Computed values

Compound, Symmetry, Method, Volume [Å³/atom], observed
hexagonal CeCo3B2 (cerium cobalt boride), P6/mmm, r2SCAN+D3, 10.8, volume 11.23 Å³/atom (diffraction)
orthorhombic La4FeSb2S10, Pbcm, HSE06+D3, 21.4, "volume 22.43 Å³/atom (293 K, diffraction)"